Simulation summary

Within DFT-r2SCAN, Ag3PO4 (P-43n) (-1.6% uniaxial strain along [001]) is found to have a volume of 13.6 Å³ per atom. Measurements on unstrained Ag3PO4 (P-43n) find a volume of 13.68 Å³/atom (diffraction).
N (C2221, no. 20) was studied in DFT (LDA), where its volume equals 17.3 Å³ per atom.
MnNi6Sn (P4/mmm) was studied in DFT-r2SCAN, where its volume equals 11.9 Å³ per atom.
V12Cu3Ni (I4/mmm) was studied in HSE12s, where its volume equals 12.6 Å³ per atom.
Within HSE06+D3(BJ), V3Te4Se2 (P3m1, no. 156) is found to have a volume of 22.5 Å³ per atom.
Cu9ZnGa2 (P4/mmm) was studied in PET-OMat-S (machine-learned potential), where its volume equals 12.5 Å³ per atom.
Within DFT-PBEsol, TaCo4Au (F-43m) (spins alternating (001) planes) is found to have a volume of 12.0 Å³ per atom.
Cd2Zn3Ga3 (R32) was studied in DFT-HSE06, where its volume equals 18.6 Å³ per atom.
Within PET-OMAD-S (machine-learned potential), Ti5Al2C3 MAX phase is found to have a volume of 12.9 Å³ per atom.
Within DFT-r2SCAN, Zr8V (I4/mmm, no. 139) is found to have a volume of 22.0 Å³ per atom.
NaGaCr2O8 (C2/m, no. 12) (+2.4% equibiaxial strain in (100)) was studied in DFT-PBEsol, where its volume equals 13.7 Å³ per atom.
Within DFT-r2SCAN, TiSe (P-6m2) is found to have a volume of 17.1 Å³ per atom. Experimentally, TiSe (P63/mmc) has a volume of 17.06 Å³/atom (diffraction).
Within DFT-PBEsol, CsRbLi2GeO4 (P-1, no. 2) is found to have a volume of 15.5 Å³ per atom.
Sr4Hg5La (P4/mmm, no. 123) was studied in DFT-HSE06, where its volume equals 31.7 Å³ per atom.
Within rigid-ion Morse (force field), Ba2Si3O8 (P21, no. 4) (-1.5% equibiaxial strain in (001)) is found to have a volume of 15.8 Å³ per atom. Experiment gives unstrained Ba2Si3O8 (P21) a volume of 15.67 Å³/atom (diffraction).
Ti3Sn (Cmcm, no. 63) was studied in OFR2, where its volume equals 17.5 Å³ per atom.
IAtCl2 (P-1) (at 0.5 GPa) was studied in PET-MAD-S 1.6+D3(BJ) (machine-learned potential), where its volume equals 33.3 Å³ per atom.
NbSn2SSe5 (P3m1, no. 156) (at a pressure of 3 GPa) was studied in r2SCAN+D3(BJ), where its volume equals 22.5 Å³ per atom.
MoPtGa (Cmmm, no. 65) was studied in SevenNet-l3i5 (machine-learned potential), where its volume equals 15.2 Å³ per atom.
Mg2NbO3 (C2/m, no. 12) was studied in MACE-MPA-0 (machine-learned potential), where its volume equals 10.4 Å³ per atom.
Within DFT-PBEsol, NaGaGeSe4 (I-4) is found to have a volume of 26.6 Å³ per atom.
Within DFT-HSE06, NiCu6 (C2/m, no. 12) (-1.5% axial strain in the [010] direction) is found to have a volume of 11.7 Å³ per atom.
ZrGa3 (I4/mmm, no. 139) was studied in SevenNet-0 (machine-learned potential), where its volume equals 17.6 Å³ per atom. In experiments on ZrGa3 (I4/mmm), the volume is 17.21 Å³/atom (diffraction).
HfGeO4 (I41/a) (+1.2% biaxial strain in the (110) plane) was studied in PET-OMAD-S (machine-learned potential), where its volume equals 10.4 Å³ per atom. Experiment gives unstrained HfGeO4 (I41/a) a volume of 10.34 Å³/atom (diffraction).
Within DFT-PBEsol, TaNbNiAl (F-43m) is found to have a volume of 15.2 Å³ per atom.
Within EAM (force field), Pt2CuAl (P2/m, no. 10) (+2% axial strain in the [001] direction) (remark: doubtful: it relaxed to a cell whose proportions differ from the given one's by over 8%) is found to have a volume of 14.1 Å³ per atom.
KrF3 (P21/c, no. 14) (at a pressure of 1.5 GPa) was studied in rVV10, where its volume equals 15.3 Å³ per atom.
Within DFT-PBEsol, PbZn2SeTe2 (P3m1, no. 156) is found to have a volume of 30.5 Å³ per atom.
Within DFT-PBEsol, Ag3TeSe4 (Cmmm, no. 65) (-0.5% axial strain in the [001] direction) is found to have a volume of 21.2 Å³ per atom.
C14H8CuP6O2 (P-1, no. 2) (at a pressure of 3 GPa) was studied in rVV10, where its volume equals 11.3 Å³ per atom.
W2Si3C5 (Imm2) was studied in MACE-MPA-0 (machine-learned potential), where its volume equals 11.6 Å³ per atom.
Within DFT-PBEsol, Co2PtPd (Pmmm, no. 47) is found to have a volume of 12.8 Å³ per atom.